Calculated properties

TiSi2-type TiGe2 | DFT (r2SCAN) | density 6.76 g/cm³ | energy above competing phases 48 meV/atom | cohesive energy 4.53 eV/atom | states at Fermi level 0.33 per eV per atom; vs measured: density = 6.69 g/cm³ (TiSi2 type, X-ray)
Bi4O7 [P-1] | r2SCAN+rVV10 | volume 15.4 Å³/atom; vs measured: volume = 15.47 Å³/atom (diffraction)
CsTl3Mo2O8 [P-3m1, #164] | r2SCAN+rVV10 | mean electron mass 1.06 m_e
CrO2 [Pbca] | DFT (r2SCAN) | shear modulus 107 GPa | Young's modulus 277 GPa
Cs2LiCuTeSe [P4/nmm, #129] | r2SCAN+rVV10 | energy of formation -1.00 eV/atom
NiAuZn [P4mm], metal: Zn | r2SCAN+rVV10 | reduction limit against Zn 0.26 V | capacity for Zn of the first step of reduction 56 mAh/g | oxidation limit against Zn 0.26 V | capacity for Zn of the first step of oxidation 111 mAh/g
Mo2(ClF6)(PF6)F12 [Fm-3m, #225] | optB86b-vdW | energy of formation -1.99 eV/atom
AgAl(CO3)(OH)2 [Imma] | r2SCAN+rVV10 | density 3.85 g/cm³ | energy above competing phases 7 meV/atom | cohesive energy 5.01 eV/atom
Sr31Mg16Sb32 [Cm, #8] | DFT (r2SCAN) | volume 34.4 Å³/atom
CoAl3O6(40-1) surface [Cm, #8], spin-restricted | DFT (r2SCAN) (remark: may be polar) | surface energy 1.42 J/m2
W3TeO12 [P1, #1] | DFT (r2SCAN) | calculated band gap 2.34 eV
NaSrPaZrO6 [R3, #146] | hybrid DFT (HSE06) | calculated least direct gap 5.49 eV | calculated band gap with spin-orbit coupling 5.16 eV
TmAgSe2 [P2_12_12_1, #19] | DFT (r2SCAN) (remark: 4f moments left out) | net moment 0.00 μB/atom
BaSrSiO4 [P2_1/c, #14] | hybrid DFT (HSE06) | calculated least direct gap 6.57 eV
CsK2Sc9Te12 [P-3m1, #164] | r2SCAN+rVV10 | volume 29.2 Å³/atom
PbSbTeSeI [P321] | r2SCAN+rVV10 | density 6.34 g/cm³ | energy above competing phases 26 meV/atom | cohesive energy 2.94 eV/atom
Ag12RuO4(PO4)3 [F222] | DFT (r2SCAN) | net moment 0.09 μB/atom
GaSn4I6Br3Cl4 [P-3], (0001) surface | r2SCAN+rVV10 | semilocal ionisation energy 7.81 eV | semilocal electron affinity 5.83 eV
Ni3In2Si3O12 [Pnma, #62] | DFT (r2SCAN) | bulk modulus 127 GPa
Li4MgIn2GeTe4S4 [P-42m, #111] | DFT (r2SCAN) | shear modulus 15 GPa | Young's modulus 40 GPa
Ge2TeSe [P2/m] | DFT (r2SCAN) | density 5.30 g/cm³ | energy above competing phases 9 meV/atom | cohesive energy 3.28 eV/atom
CaGd3N4 [Pm-3m, #221] | DFT (r2SCAN) | energy of formation -1.48 eV/atom
Ca10(O2)(PO4)6(01-12) surface [P-3, #147] | DFT (r2SCAN) | surface energy 0.98 J/m2
Sr2Mg2As2Se [R-3m] | DFT (r2SCAN) | shear modulus 36 GPa | Young's modulus 88 GPa
ScHf2TaC4 [R-3m, #166] | DFT (r2SCAN) (remark: the magnetic order is undecided) | largest atomic moment 0.17 μB | magnetisation 0.02 T | size of the spin polarisation at Fermi level 33 % | lead of parallel spins over the best other order 0.0 meV per magnetic atom
Ru3Al(10-10) surface [P6_3/mmc, #194] | DFT (r2SCAN) | work function 4.76 eV
EuNi2As2 [P4/nmm], (111) surface | DFT (r2SCAN) | surface energy 0.98 J/m2
Sr11InSb9 [Iba2] | r2SCAN+rVV10 | energy of formation -1.23 eV/atom
TaIr7 [P-6m2, #187] | DFT (r2SCAN) | density 21.77 g/cm³ | energy above competing phases 64 meV/atom | cohesive energy 7.54 eV/atom | states at Fermi level 0.90 per eV per atom
Lu2AgZn [Fm-3m], (331) surface | DFT (r2SCAN) | surface energy 1.35 J/m2
Zn(N3)2(20-1) surface [C2, #5] | r2SCAN+rVV10 (remark: a learned potential puts a cut that couldn't be used 0.05 J/m² lower) | semilocal electron affinity 2.97 eV | semilocal ionisation energy 6.83 eV
Ca8Ni15SiO24(O2)8 [Pm, #6] | r2SCANh (remark: the magnetic order is undecided) | largest atomic moment 1.62 μB | magnetisation 0.03 T | lead of parallel spins over the best other order -15 meV per magnetic atom